- FeSi-type manganese silicide: DFT-PBE net magnetic moment μ 0.49 μ_B/atom; vs experiment: saturation moment per atom 0.2 μB (cubic B20, single crystal, SQUID magnetometry)
- Ag2MnGeO4 [Pc]: DFT-r2SCAN net magnetic moment μ 0.62 μ_B/atom
- Fe2CO [R-3m], spins ferromagnetic: DFT (LDA) net magnetic moment μ 0.91 μ_B/atom
- Ti4Cr2CN [P-3m1]: DFT-r2SCAN net magnetic moment μ 0.56 μ_B/atom
- Mn$_3$WP$_2$As$_2$ [Pm]: DFT-r2SCAN net magnetic moment μ 0.84 μ_B/atom
- Cu$_2$SiO$_4$ [I4$_1$/amd], +2.4% biaxial strain in the (001) plane, other dimensions held: DFT (LDA) net magnetic moment μ 0.00 μ_B/atom
- O3-type sodium thiochromite: DFT-HSE06 net magnetic moment μ 0.75 μ_B/atom
- Mg$_3$FeTe$_4$ [P$\bar{4}$m2]: DFT (LDA) net magnetic moment μ 0.00 μ_B/atom
- CoFe [P2/c]: DFT (LDA) net magnetic moment μ 1.97 μ_B/atom; vs experiment: CoFe (Pm-3m): saturation moment per atom 2.5 μB (0 K)
- FeNbTe$_3$ [P2$_1$/m], spins alternating (010) planes: PBE+D3(BJ) net magnetic moment μ 0.00 μ_B/atom
- VNbS$_4$ [P$\bar{6}$m2], -1.2% biaxial strain in the (0001) plane: optB86b-vdW net magnetic moment μ 0.16 μ_B/atom
- Ba2La2Mn4O11 [Cmmm]: DFT-r2SCAN net magnetic moment μ 0.84 μ_B/atom
- PdCoOTe [R3m]: DFT-PBEsol net magnetic moment μ 0.57 μ_B/atom
- KMoTl2F6 [Fm-3m]: HSE06@PBE net magnetic moment μ 0.30 μ_B/atom
- ScVCl$_6$ [P$\bar{3}$1m]: DFT-HSE06 net magnetic moment μ 0.25 μ_B/atom
- cubic monostrontium ruthenate: DFT-PBEsol net magnetic moment μ 0.27 μ_B/atom; vs experiment: SrRuO3 (orthorhombic distorted perovskite (GdFeO3 type), Pnma): saturation moment per atom 0.28 μB (high-field magnetization)
- MnVBi$_2$Br$_2$ [Pm]: DFT (LDA) (remark: not the ground state) net magnetic moment μ 0.93 μ_B/atom
- SrCaCr$_2$F$_{10}$ [I4/mmm]: PBE+U net magnetic moment μ 0.43 μ_B/atom
- LiFe$_6$Ge$_3$Si [R3m], -3.6% uniaxial strain along [0001], other dimensions held: DFT-PBE net magnetic moment μ 0.82 μ_B/atom
- MnGeS$_2$ [C2/m], -0.5% biaxial strain in the (001) plane: LDA+U net magnetic moment μ 0.00 μ_B/atom
- GdYGe$_2$ [Amm2], +1% biaxial strain in the (100) plane: DFT-PBEsol net magnetic moment μ 1.79 μ_B/atom
- Mn3Ga2Al10 [Cm]: DFT-PBE net magnetic moment μ 0.04 μ_B/atom
- CoAgCu [P3m1], -4.5% biaxial strain in the (0001) plane: DFT-PBEsol net magnetic moment μ 0.00 μ_B/atom
- FeSb [P63/mmc]: DFT (LDA) net magnetic moment μ 0.67 μ_B/atom
- PbCaFeTaO$_6$ [F$\bar{4}$3m], at 6 GPa: DFT-PBE (remark: doubtful) net magnetic moment μ 0.10 μ_B/atom
- LiCrPBr [P3m1], +1.5% biaxial strain in the (0001) plane: DFT-PBEsol net magnetic moment μ 0.75 μ_B/atom
- ferrous selenide [P6$_3$/mmc], +0.75% uniaxial strain along [1-100]: DFT-PBEsol net magnetic moment μ 0.91 μ_B/atom
- HfCrSb$_2$ [P$\bar{3}$m1], +2% biaxial strain in the (0001) plane: rSCAN net magnetic moment μ 0.00 μ_B/atom
- Ba2NiWO6 [Fm-3m]: DFT (LDA) net magnetic moment μ 0.20 μ_B/atom
- LiBaNiF$_6$ [P$\bar{3}$1c]: DFT-r2SCAN net magnetic moment μ 0.11 μ_B/atom
- Cr2MnSb3 [P-3m1]: DFT-PBE net magnetic moment μ 1.35 μ_B/atom
- Ag$_2$MnSnS$_4$ [I$\bar{4}$2m], -2% biaxial strain in the (001) plane: revPBE net magnetic moment μ 0.62 μ_B/atom